{"formula": "ZrSr2O2Te2", "sg": "I4/mmm, no. 139", "xc": "PBEsol", "E_f [eV per atom]": -2.33}
{"formula": "R-phase bismuth iron oxide", "case": "+3.6% shear, axes [0001] and [11-20]", "xc": "r2SCAN+rVV10", "electron effective mass [m_e]": 3.12}
{"formula": "Li4NCl", "sg": "R-3m, no. 166", "case": "-1.5% biaxial strain parallel to (10-10)", "xc": "PBEsol", "average volume per atom [Å³/atom]": 12.0}
{"formula": "TiNiAl4", "sg": "F222", "xc": "PBEsol", "lowest zone-center optical phonon frequency (negative if imaginary) [cm⁻¹]": -32.70}
{"formula": "TaCo3", "sg": "R-3m", "xc": "PBEsol+DMFT", "maximum PM-phase persistent d-shell moment [μB]": 0.250, "largest unscreened (instantaneous) d-shell local moment [μB]": 1.447, "quasiparticle mass enhancement factor m*/mb": 1.500}
{"formula": "barium titanium phosphide (BaTiP2)", "sg": "R-3m, no. 166", "xc": "HSE06", "theoretical band gap Eg [eV]": 0.00}
{"formula": "scandium dioxide", "sg": "I41/amd, no. 141", "xc": "HSE06", "theoretical band gap Eg [eV]": 0.00}
{"formula": "intermetallic Ni3Zn2Sn", "sg": "P-3m1, no. 164", "xc": "PBEsol", "density of states within about 0.2 eV of the Fermi energy [states/eV per atom]": 0.497}
{"formula": "intermetallic BaZnAlGa2", "sg": "Imm2, no. 44", "xc": "PBEsol", "remark": "without LO-TO splitting", "maximum zone-center phonon frequency (no LO-TO splitting) [cm⁻¹]": 238}
{"formula": "Ti5Mo3", "sg": "P4/mmm", "case": "-1.5% uniaxial strain along [001]", "xc": "PBEsol", "density of states within about 0.2 eV of the Fermi energy [states/eV per atom]": 1.569, "E_strain [meV/atom]": 1.061, "uniaxial stress (+ tensile, − compressive) [GPa]": -1.565}
{"formula": "magnesium cadmium sulfide (MgCd6S7)", "sg": "R3m, no. 160", "xc": "HSE06", "average volume per atom [Å³/atom]": 25.1}
{"formula": "sulfur(VI) oxide", "sg": "Cmcm, no. 63", "xc": "HSE06+D3", "average volume per atom [Å³/atom]": 19.3, "measured": "SO3 (Pna21): volume 14.34 Å³/atom (diffraction)"}
{"formula": "strontium copper bismuth antimonide (Sr2Cu2BiSb)", "sg": "P-4m2, no. 115", "xc": "r2SCAN", "E_f [eV per atom]": -0.58}
{"formula": "TiPd2NiGe2", "sg": "P-4m2", "xc": "LDA", "density of states within about 0.2 eV of the Fermi energy [states/eV per atom]": 1.109}
{"formula": "intermetallic Ti4Ru3Cu", "sg": "C2/m, no. 12", "xc": "r2SCAN", "density of states within about 0.4 eV of the Fermi energy [states/eV per atom]": 0.559, "energy relative to the Pmmm ordering [meV/atom]": -0.610}
{"formula": "Mg5Cd", "sg": "Amm2", "xc": "PET-OMAD-S (machine-learned potential)", "bulk modulus K [GPa]": 39}